DFT results

## Fe2O3 (P-3m1), pH: 7
a Pourbaix diagram (r²SCAN+U, with tabulated energies of ions and oxides) results
thermodynamic driving force for aqueous decomposition at pH 7 and a potential of 1.23 V: 0.00 eV atom⁻¹
atomic fraction lost to dissolution or gas evolution at pH 7 and 1.23 V (excluding O and H): 0.0 %
V(O-containing solid products)/V(parent) at pH 7, E = 1.23 V: 0.0

## USc2YO6 (Pmc21), pH: 7
a Pourbaix diagram (r²SCAN+U, with tabulated energies of ions and oxides) results
thermodynamic driving force for aqueous decomposition at pH 7 and a potential of 1.23 V: 0.51 eV atom⁻¹
atomic fraction lost to dissolution or gas evolution at pH 7 and 1.23 V (excluding O and H): 0.0 %
V(O-containing solid products)/V(parent) at pH 7, E = 1.23 V: 1.1

## Os2ReU2 (Cmcm), pH: 7
a Pourbaix diagram (r²SCAN, with tabulated energies of ions and oxides) results
thermodynamic driving force for aqueous decomposition at pH 7 and a potential of 1.23 V: 7.46 eV atom⁻¹
atomic fraction lost to dissolution or gas evolution at pH 7 and 1.23 V (excluding O and H): 60 %

## MnWF6 (R-3), pH: 7
a Pourbaix diagram (r²SCAN+U, with tabulated energies of ions and oxides) results
thermodynamic driving force for aqueous decomposition at pH 7 and a potential of 1.23 V: 0.85 eV atom⁻¹
atomic fraction lost to dissolution or gas evolution at pH 7 and 1.23 V (excluding O and H): 88 %
V(O-containing solid products)/V(parent) at pH 7, E = 1.23 V: 0.2

## Cu3LiSe3 (R-3m), pH: 7
a Pourbaix diagram (r²SCAN+rVV10, with tabulated energies of ions and oxides) results
thermodynamic driving force for aqueous decomposition at pH 7 and a potential of 1.23 V: 2.17 eV atom⁻¹
atomic fraction lost to dissolution or gas evolution at pH 7 and 1.23 V (excluding O and H): 57 %
V(O-containing solid products)/V(parent) at pH 7, E = 1.23 V: 0.5

## Ag2RuO6As (P-1), pH: 7
a Pourbaix diagram (r²SCAN, with tabulated energies of ions and oxides) results
thermodynamic driving force for aqueous decomposition at pH 7 and a potential of 1.23 V: 0.11 eV atom⁻¹
atomic fraction lost to dissolution or gas evolution at pH 7 and 1.23 V (excluding O and H): 75 %
V(O-containing solid products)/V(parent) at pH 7, E = 1.23 V: 0.2

## WGdO3N (P1), pH: 7
a Pourbaix diagram (r²SCAN+rVV10, with tabulated energies of ions and oxides) results
thermodynamic driving force for aqueous decomposition at pH 7 and a potential of 1.23 V: 0.82 eV atom⁻¹
atomic fraction lost to dissolution or gas evolution at pH 7 and 1.23 V (excluding O and H): 100 %
V(O-containing solid products)/V(parent) at pH 7, E = 1.23 V: 0.0

## Co3CuO6 (R32), pH: 7
a Pourbaix diagram (r²SCAN+U, with tabulated energies of ions and oxides) results
thermodynamic driving force for aqueous decomposition at pH 7 and a potential of 1.23 V: 0.08 eV atom⁻¹
atomic fraction lost to dissolution or gas evolution at pH 7 and 1.23 V (excluding O and H): 0.0 %
V(O-containing solid products)/V(parent) at pH 7, E = 1.23 V: 1.0

## HfO2 (C2/m), pH: 7
a Pourbaix diagram (r²SCAN, with tabulated energies of ions and oxides) results
thermodynamic driving force for aqueous decomposition at pH 7 and a potential of 1.23 V: 0.11 eV atom⁻¹
atomic fraction lost to dissolution or gas evolution at pH 7 and 1.23 V (excluding O and H): 100 %
V(O-containing solid products)/V(parent) at pH 7, E = 1.23 V: 0.0

## ZnCu2O4 (Fd-3m), pH: 7
a Pourbaix diagram (r²SCAN, with tabulated energies of ions and oxides) results
thermodynamic driving force for aqueous decomposition at pH 7 and a potential of 1.23 V: 0.02 eV atom⁻¹
atomic fraction lost to dissolution or gas evolution at pH 7 and 1.23 V (excluding O and H): 33 %
V(O-containing solid products)/V(parent) at pH 7, E = 1.23 V: 0.6

## Yb4CeO5 (R-3m), pH: 7
a Pourbaix diagram (r²SCAN+U, with tabulated energies of ions and oxides) results
thermodynamic driving force for aqueous decomposition at pH 7 and a potential of 1.23 V: 1.58 eV atom⁻¹
atomic fraction lost to dissolution or gas evolution at pH 7 and 1.23 V (excluding O and H): 80 %
V(O-containing solid products)/V(parent) at pH 7, E = 1.23 V: 0.3

## Fe3Na2O6 (P-1), pH: 7
a Pourbaix diagram (r²SCAN+U+rVV10, with tabulated energies of ions and oxides) results
thermodynamic driving force for aqueous decomposition at pH 7 and a potential of 1.23 V: 0.26 eV atom⁻¹
atomic fraction lost to dissolution or gas evolution at pH 7 and 1.23 V (excluding O and H): 40 %
V(O-containing solid products)/V(parent) at pH 7, E = 1.23 V: 0.6